Simulation summary

Crystal & Space group & Case & Functional & Remark & Atomic volume [Å^3/atom] & lab value \\
\hline
Ru & R-3m, no. 166 & - & SOGGA & - & 13.2 & Ru (P63/mmc): volume = 13.55 Å³/atom (diffraction) \\
Ga1 Si1 Sr1 Zn2 & I4mm, no. 107 & - & r2SCAN & - & 19.5 & - \\
ordered In0.2Ga0.4Al0.4Sb & I-4m2, no. 119 & - & PET-OMat-S (machine-learned potential) & - & 31.3 & - \\
Ba1 Ca1 I1 P1 & R3m, no. 160 & - & PBEsol & - & 33.4 & - \\
Au2 S4 Sn1 Zn1 & I-42m, no. 121 & - & N12-SX & - & 22.6 & - \\
Pt1 Ti1 & P21/m, no. 11 & - & MACE-MPA-0 (machine-learned potential) & doubtful & 15.6 & Pt1 Ti1 (Pm-3m): volume = 16.26 Å³/atom (diffraction) \\
Ba1 In1 Pt1 Sn2 & Imm2, no. 44 & - & r2SCAN+SOC & - & 27.0 & - \\
N2 Th1 Zn1 & Pmmn, no. 59 & - & PET-OMat-S+D3(BJ) (machine-learned potential) & - & 15.3 & - \\
Ga3 Ge1 Mg6 Si2 & C2, no. 5 & - & HSE06 & - & 19.6 & - \\
Ag1 Ga2 In3 S4 Se4 & P-4, no. 81 & - & PBEsol & - & 24.8 & - \\
ordered ZrSi0.75Ge0.25Te0.5Se0.5 & Fmm2, no. 42 & - & r2SCAN & - & 21.2 & - \\
F1 H5 K2 Mg1 Zn1 & I4mm, no. 107 & - & PBEsol & - & 12.1 & - \\
Ag2 Cs1 K1 S4 Zr1 & P2, no. 3 & - & r2SCAN & - & 28.4 & - \\
Cu4In & I4/m & - & PET-OMAD-S (machine-learned potential) & - & 13.2 & - \\
Al1 B1 Ga1 Sb3 & C2221, no. 20 & - & PET-MAD-S 1.6 (machine-learned potential) & - & 24.9 & - \\
MnRu4Ga3 & R-3m & - & r2SCAN+rVV10 & not the ground state & 13.3 & - \\
ordered PbGe0.25Sn0.75 & P2, no. 3 & - & LDA & - & 35.2 & - \\
Pt5 Rh1 & Cmmm, no. 65 & -3% isotropic strain within the (010) plane & PBEsol & - & 14.4 & - \\
As1 B4 N2 P1 & R3m, no. 160 & - & SevenNet-l3i5 (machine-learned potential) & doubtful: it relaxed to a cell whose proportions differ from the given one's by over 8% & 8.7 & - \\
C3 Mo2 Si3 W4 & P3m1, no. 156 & - & LDA & - & 12.2 & - \\
O6 Pb1 Pt1 W1 & P312, no. 149 & - & PBEsol & - & 14.1 & - \\
Li1 Na1 Se2 Sr1 & P3m1, no. 156 & - & SCAN+rVV10 & - & 25.3 & - \\
I1 In1 Se1 & C2/m, no. 12 & - & BEEF-vdW & - & 41.0 & I1 In1 Se1 (I41/a): volume = 36.45 Å³/atom (diffraction) \\
Ba1 Li2 O2 & P-3m1, no. 164 & - & PBEsol & - & 13.6 & - \\
ordered CuIn0.5Ga0.5SeS & Fmm2, no. 42 & under uniaxial strain of -1.5% in the [010] direction & SevenNet-0 (machine-learned potential) & - & 21.9 & - \\
BiInO3 & Cm & - & r2SCAN+D4 & - & 15.9 & BiInO3 (Pna21): volume = 13.99 Å³/atom (diffraction) \\
Ba1 Mo1 N2 & P4/nmm, no. 129 & - & MS-B86bl & - & 16.6 & - \\
Ir2 Ni1 Pt1 & Pmmm, no. 47 & - & PBEsol & - & 13.5 & - \\
Mg1 O3 Zn2 & I-4m2, no. 119 & - & PET-MAD-S 1.6 (machine-learned potential) & - & 11.8 & - \\
ordered Zn0.25Hg0.75Te & Amm2, no. 38 & - & PET-OMAD-S (machine-learned potential) & - & 34.7 & - \\
Sc2Pd2Zn & C2/m & - & HISS & - & 18.2 & - \\
Cu1 Nb2 O6 & P-1, no. 2 & - & MACE-MPA-0 (machine-learned potential) & not the ground state & 13.0 & Cu1 Nb2 O6 (Pbcn): volume = 11.26 Å³/atom (diffraction) \\